DFT results

Within HSE06 hybrid DFT, SrMoO4 (strontium molybdate) (space group I4_1/amd, no. 141) is found to have a calculated Eg (direct) of 5.42 eV.

Within HSE06 hybrid DFT, LaP3O9 (space group C2/c) is found to have a calculated Eg (direct) of 7.64 eV.

Within HSE06 hybrid DFT, AuCl2 (space group P-1) is found to have a calculated Eg (direct) of 1.75 eV.

Sn3O4 (tritin tetroxide) (space group C2/m, no. 12) was studied in HSE06 hybrid DFT, where its calculated Eg (direct) equals 2.58 eV.

TlAsO4 (thallium(III) arsenate) (space group I-4, no. 82) was studied in HSE06 hybrid DFT, where its calculated Eg (direct) equals 3.56 eV.

Within r2SCAN+rVV10, Li2CrI6 (space group C2/m, no. 12) is found to have a calculated Eg (direct) of 0.40 eV.

Within HSE06 hybrid DFT, RbCdScTe3 (space group R-3m, no. 166) is found to have a calculated Eg (direct) of 2.15 eV.

BaAgSb (space group P6_3/mmc, no. 194) was studied in HSE06 hybrid DFT, where its calculated Eg (direct) equals 1.09 eV.

ZrRhBi (space group F-43m, no. 216) was studied in HSE06 hybrid DFT, where its calculated Eg (direct) equals 1.79 eV.

NaZnVO4 (space group I-4, no. 82) was studied in HSE06 hybrid DFT, where its calculated Eg (direct) equals 5.11 eV.

InGa3Se4 (space group Pm, no. 6) was studied in HSE06 hybrid DFT, where its calculated Eg (direct) equals 1.63 eV.

Within HSE06 hybrid DFT, MgZn2As2 (space group P-3m1) is found to have a calculated Eg (direct) of 1.60 eV.

Al10SiO17 (space group P6_3mc, no. 186) was studied in HSE06 hybrid DFT, where its calculated Eg (direct) equals 6.64 eV, its ρ equals 3.15 g/cm3 and its decomposition energy (negative if stable) equals 32 meV per atom.

Within HSE06 hybrid DFT, BaThO3 (space group P4/mbm) is found to have a calculated Eg (direct) of 5.05 eV.

Within HSE06 hybrid DFT, TlIn3I3Br (space group Pm, no. 6) is found to have a calculated Eg (direct) of 1.86 eV.

Within HSE06 hybrid DFT, NaTlSb2S4 (space group C2) is found to have a calculated Eg (direct) of 1.08 eV.

NaAgBr2 (space group P4/mmm, no. 123) was studied in HSE06 hybrid DFT, where its calculated Eg (direct) equals 3.94 eV.

SiN2 (space group Pa-3) was studied in HSE06 hybrid DFT, where its calculated Eg (direct) equals 7.33 eV.

Within HSE06 hybrid DFT, Y2CI2 (space group P-3m1) is found to have a calculated Eg (direct) of 1.61 eV.

Rb3AuPb4H2 (space group P-4m2, no. 115) was studied in HSE06 hybrid DFT, where its calculated Eg (direct) equals 0.41 eV.

Within HSE06 hybrid DFT, SrCO3 (strontium carbonate) (space group R3m, no. 160) is found to have a calculated Eg (direct) of 6.68 eV.

Within HSE06 hybrid DFT, PbTa2V2O11 (space group R-3m, no. 166) is found to have a calculated Eg (direct) of 4.14 eV. Experimentally, PbTa2V2O11 (Cm) has a band gap of 2.24 eV (powder, UV-vis diffuse reflectance).

ThSe3 (thorium triselenide) (space group P2_1/m, no. 11) was studied in HSE06 hybrid DFT, where its calculated Eg (direct) equals 1.92 eV.

Within HSE06 hybrid DFT, TlBiF4 (space group C2/m, no. 12) is found to have a calculated Eg (direct) of 4.48 eV.

Within HSE06 hybrid DFT, Be2ThF8 (space group I-4m2, no. 119) is found to have a calculated Eg (direct) of 9.67 eV.

SrCaTi2O6 (space group Pbcm, no. 57) was studied in HSE06 hybrid DFT, where its calculated Eg (direct) equals 3.92 eV.

Ni3MnO4 (space group Cmmm, no. 65) was studied in HSE06 hybrid DFT, where its calculated Eg (direct) equals 3.57 eV and its ρ equals 6.45 g/cm3.

Within r2SCAN meta-GGA, TaNS (space group R-3m, no. 166) is found to have a calculated Eg (direct) of 1.07 eV.

Within HSE06 hybrid DFT, Hg2Zn2(SO4)3 (space group R-3c, no. 167) is found to have a calculated Eg (direct) of 5.19 eV.

Within r2SCAN+rVV10, LiGaBr4 (lithium tetrabromogallate) (space group P2_1/c, no. 14) is found to have a calculated Eg (direct) of 3.97 eV.

Within HSE06 hybrid DFT, In5P3S2Br2 (space group Imm2, no. 44) is found to have a calculated Eg (direct) of 1.85 eV.

Zn5I2O12 (zinc orthoperiodate) (space group R-3, no. 148) was studied in HSE06 hybrid DFT, where its calculated Eg (direct) equals 2.65 eV.